DFT results

Task: estimate the r²SCAN result for orthorhombic Hg9 Na2 Rb3 [Immm, no. 71].
Answer: formation energy -0.27 eV per atom

Q: What does r2SCAN+rVV10 give for monoclinic Mo1 Nb2 O8 [Cm, no. 8]?
A: The formation energy is -2.58 eV per atom.

Task: estimate the r²SCAN result for Ti2SnB [P63/mmc].
Answer: formation energy -0.56 eV per atom

Task: estimate the rev-vdW-DF2 result for Sn2Te3 [R-3m].
Answer: formation energy -0.21 eV per atom

Task: estimate the SCAN result for cubic Ru4 Sc3 Zr1 [Im-3m, no. 229].
Answer: formation energy -0.70 eV per atom

Task: estimate the r²SCAN result for tetragonal Au2 Ga1 In3 [P-4m2, no. 115].
Answer: formation energy -0.27 eV per atom

Task: estimate the r2SCAN+rVV10 result for GaSbTe [R-3m].
Answer: formation energy -0.24 eV per atom

Task: estimate the HSE06+D3 result for monoclinic As1 Sb3 Si6 [Pm, no. 6].
Answer: formation energy 0.09 eV per atom

Q: What does r²SCAN give for SrMgMo4O14 [P-1]?
A: The formation energy is -2.36 eV per atom.

Task: estimate the r²SCAN result for tetragonal K2 N2 Si1 [I-42d, no. 122].
Answer: formation energy -0.51 eV per atom

Task: estimate the r²SCAN result for monoclinic Pt3 Sb3 Te1 Y1 Zr2 [Cc, no. 9].
Answer: formation energy -0.99 eV per atom

Q: What does HSE give for hexagonal Al1 N1 O2 Zr1 [P63/mmc, no. 194]?
A: The formation energy is -2.38 eV per atom.

Q: What does HSE06+D3 give for chalcopyrite BeSnAs2 [I-42d, no. 122]?
A: The formation energy is -0.23 eV per atom.

Q: What does r2SCAN+rVV10 give for orthorhombic As1 F1 S1 [P212121, no. 19]?
A: The formation energy is -1.06 eV per atom.

Q: What does r²SCAN give for rhombohedral Ge1 S4 Si1 Zn4 [R3m, no. 160]?
A: The formation energy is -0.71 eV per atom.

Q: What does r²SCAN give for tetragonal La1 S1 Se1 [P4bm, no. 100]?
A: The formation energy is -2.10 eV per atom.

Q: What does r²SCAN give for monoclinic Bi1 I1 O7 S1 [P21/c, no. 14]?
A: The formation energy is -1.07 eV per atom.

Task: estimate the r²SCAN result for hexagonal Ga1 Mg3 O2 [P63/mmc, no. 194].
Answer: formation energy -1.92 eV per atom

Task: estimate the r2SCAN+rVV10 result for tetragonal Cu1 S1 Tl1 [P4/nmm, no. 129].
Answer: formation energy -0.34 eV per atom
Experiment gives it a formation enthalpy of -88.31 kJ/mol (298 K, EMF of cells with a Cu+ solid electrolyte).

Q: What does r²SCAN give for tetragonal Ge2 Ta3 [P4/mbm, no. 127]?
A: The formation energy is -0.33 eV per atom.

Task: estimate the r2SCAN+U result for triclinic Nb3 O5 V1 [P-1, no. 2].
Answer: formation energy -2.34 eV per atom

Task: estimate the r²SCAN result for hexagonal Al6 Ir1 Rh1 [P-6m2, no. 187].
Answer: formation energy -0.72 eV per atom

Q: What does r2SCAN0 give for triclinic F53 Ho13 Na14 [P1, no. 1]?
A: The formation energy is -4.08 eV per atom.

Q: What does r²SCAN give for rhombohedral B3 Ge1 K1 [R-3m, no. 166]?
A: The formation energy is -0.09 eV per atom.

Task: estimate the r²SCAN result for rhombohedral Ba1 Sn19 Sr3 Zn4 [R3m, no. 160].
Answer: formation energy -0.25 eV per atom

Task: estimate the r²SCAN result for monoclinic Ba1 Bi1 Cs2 Rb1 Te3 Zr1 [P21/c, no. 14].
Answer: formation energy -1.19 eV per atom

Task: estimate the r²SCAN result for rhombohedral Ca1 N5 Ti4 [R-3m, no. 166].
Answer: formation energy -1.81 eV per atom

Q: What does r²SCAN give for Co7ZnB4 [Amm2]?
A: The formation energy is -0.13 eV per atom.

Q: What does r2SCAN+rVV10 give for trigonal Ni2 S3 Te1 [P-3m1, no. 164]?
A: The formation energy is -0.32 eV per atom.

Task: estimate the r²SCAN result for LiScPtSi [F-43m].
Answer: formation energy -0.98 eV per atom

Task: estimate the r2SCAN+rVV10 result for Sb4Se5S [P21/m].
Answer: formation energy -0.29 eV per atom

Q: What does r²SCAN give for orthorhombic Ag2 Li1 Sb1 [Pmmn, no. 59]?
A: The formation energy is -0.25 eV per atom.